[PET-OMAD-S (machine-learned potential)] Hf2O8TiZr (Immm, no. 71) (remark: without LO-TO splitting): highest zone-center phonon = 777 cm⁻¹
[DFT (PBEsol)] eta-Ti3N2 (R-3m), at 20 GPa: calculated band gap = 0.00 eV
[OFR2] CuMgSi (P4/nmm, no. 129): density of states within about 0.2 eV of the Fermi level = 0.283 states/eV per atom
[PET-OMat-S+D3(BJ) (machine-learned potential)] β-molybdenum disilicide, -1.2% (10-10) biaxial strain: volume = 12.8 Å³ per atom; vs lab value: unstrained MoSi2 (I4/mmm): volume 13.42 Å³/atom (diffraction)
[r2SCAN meta-GGA] Ti4CdAg (P4/mmm): volume = 17.6 Å³ per atom
[GAM] AlN2Sc (R-3m, no. 166), under 5 GPa pressure: calculated smallest direct gap = 2.397 eV
[r2SCAN meta-GGA] BaRh3Sn2 (P6/mmm, no. 191): Drude plasma energy (mean over directions) = 4.326 eV, Drude plasma energy (in the basal plane) = 2.818 eV, Drude plasma energy (along c) = 6.345 eV, resistivity times mean free path, ρλ (mean over directions) = 18.47 10⁻¹⁶ Ω m², resistivity times mean free path, ρλ (in the basal plane) = 33.71 10⁻¹⁶ Ω m², resistivity times mean free path, ρλ (along c) = 9.703 10⁻¹⁶ Ω m²
[PET-OMat-S (machine-learned potential)] AuIn2Ti (P4/mmm, no. 123), -3.6% uniaxial deformation along [001] (remark: without LO-TO splitting): highest zone-center phonon = 217 cm⁻¹
[HSE06 hybrid DFT] Au2Nb (P6/mmm, no. 191), under 12 GPa pressure: calculated band gap = 0.00 eV
[DFT (PBEsol)] Nb2NiRuSn2 (I-42d, no. 122): calculated smallest direct gap = 0.517 eV
[DFT (PBEsol)] MgScAg2 (Fm-3m), on the lattice of MgScCu2: phonon-limited resistivity at 300 K = 10.4 μΩ cm
[DFT (PBEsol)] Y3As2Bi (P-3m1), -0.8% biaxial strain in the (0001) plane: calculated band gap = 0.00 eV